Calculated properties

SnGeAs2 (space group I-42d, #122) was studied in HISS (remark: doubtful: it relaxed to a cell whose proportions differ from the given one's by over 8%), where its D(E) averaged from about 0.2 eV below to about 0.2 eV above E_F equals 0.102 states/eV per atom. InGaSSe (space group P3m1) (-0.75% biaxial strain in the (0001) plane) was studied in r²SCAN+D3(BJ), where its lattice parameter along the a axis equals 3.771 Å, its length of lattice vector c equals 8.146 Å, its mass per unit volume equals 4.893 g/cm3, its mean nearest-neighbour (NN) spacing equals 2.490 Å, its shortest Se–neighbor distance in the first coordination shell equals 2.590 Å and its maximum first-shell bond length around selenium equals 2.590 Å. MgCd2Hg2Te5 (space group R3m, #160) was studied in r2SCAN, where its lowest q = 0 optical phonon frequency ν_opt (minus sign if imaginary) equals 16.58 cm⁻¹. FrSrF3 (space group Pm-3m) was studied in r2SCAN, where its static dielectric constant κ equals 14.7. W4Ag (space group I4/m, #87) was studied in r²SCAN+SOC, where its volume per atom equals 16.2 Å^3/atom. Cu2CdSiS4 (space group I-42m) was studied in SCAN (remark: doubtful: it includes the strain energy of another functional's geometry), where its formation energy per atom equals -0.65 eV atom⁻¹. Within BLYP, In2GaAlAs4 (space group R3m, #160) is found to have a calculated bandgap of 0.00 eV. RuTiAl (space group I4mm) (+4.5% shear strain between [110] and [001]) was studied in HSE06, where its D(E) averaged from about 0.2 eV below to about 0.2 eV above E_F equals 0.170 states/eV per atom, its spin polarization near E_F equals 94.04 % and its largest local magnetic moment (spin contribution) equals 0.682 Bohr magnetons. In experiments on ZrCr2 (Fd-3m), the volume is 15.65 Å³/atom (diffraction). C15 ZrCr2 was studied in LDA, where its volume per atom equals 14.2 Å^3/atom. In4GaP4Sb (space group Imm2, #44) was studied in HSE06, where its lowest q = 0 optical phonon frequency ν_opt (minus sign if imaginary) equals 40.96 cm⁻¹. HfZr2VN4 (space group I4/mmm) was studied in r2SCAN (remark: not the ground state), where its volume per atom equals 11.4 Å^3/atom. Within r2SCAN, Ti2N2Se (space group P-3m1, #164) is found to have a mass per unit volume of 5.245 g/cm3, a mean nearest-neighbour (NN) spacing of 2.162 Å, a lattice parameter along the a axis of 3.413 Å, a length of lattice vector c of 6.362 Å and an avg. NN distance at the Ti site (4 neighbors) of 2.008 Å. Within r2SCAN, Cd3Hg2Se5 (space group I-4m2, #119) (+1% axial strain in the [100] direction) is found to have a volume per atom of 29.2 Å^3/atom. Within LDA, B2PSb (space group R3m, #160) (+2% axial strain in the [11-20] direction) is found to have a volume per atom of 14.6 Å^3/atom. Within OFR2, Sc4PTe4 (space group C2/m) is found to have a D(E) averaged from about 0.2 eV below to about 0.2 eV above E_F of 0.367 states/eV per atom. Sc6Ni2PdZn3 (space group Cmmm) was studied in PBEsol, where its longitudinal acoustic velocity (polycrystalline average) equals 5.312 km s⁻¹, its aggregate shear-wave velocity V_S equals 2.816 km s⁻¹ and its Debye temperature from elastic wave velocities equals 364.6 K. Within r²SCAN+D3(BJ), InPbS3 (space group P-31m, #162) (remark: without LO-TO splitting) is found to have a maximum zone-center phonon frequency (no LO-TO splitting) of 320 cm⁻¹. Mo2ZrCN2 (space group P3m1) was studied in r2SCAN, where its lowest q = 0 optical phonon frequency ν_opt (minus sign if imaginary) equals 93.31 cm⁻¹. Within HSE06, LaSbAs (space group P-6m2, #187) (remark: doubtful: it includes the strain energy of another functional's geometry) is found to have a formation energy per atom of -0.81 eV atom⁻¹. Within BEEF-vdW, Cu2Sn2As3Sb (space group C2, #5) is found to have a formation energy per atom of 0.02 eV atom⁻¹. Within EAM (force field), TiCoAl (space group I4mm) (-0.5% uniaxial strain along [001]) (remark: doubtful: it relaxed to a cell whose proportions differ from the given one's by over 8%) is found to have a strain energy E_s of 0.052 meV/atom and a σ (uniaxial, tension positive) of -0.221 GPa. Within PBEsol, Rh4TiAl5 (space group P4/mmm, #123) is found to have a stiffness matrix element C33 of 226.2 GPa, a stiffness matrix element C44 of 121.5 GPa, a ν_H of 0.275, a longitudinal acoustic velocity (polycrystalline average) of 6.536 km s⁻¹, an aggregate shear-wave velocity V_S of 3.639 km s⁻¹ and a Debye temperature from elastic wave velocities of 504.4 K. Within PBEsol, Ca4PbTe5 (space group I4/mmm, #139) is found to have a bulk modulus of 42 GPa. Within r2SCAN, MgMn4Sn (space group F-43m, #216) is found to have a volume per atom of 13.1 Å^3/atom.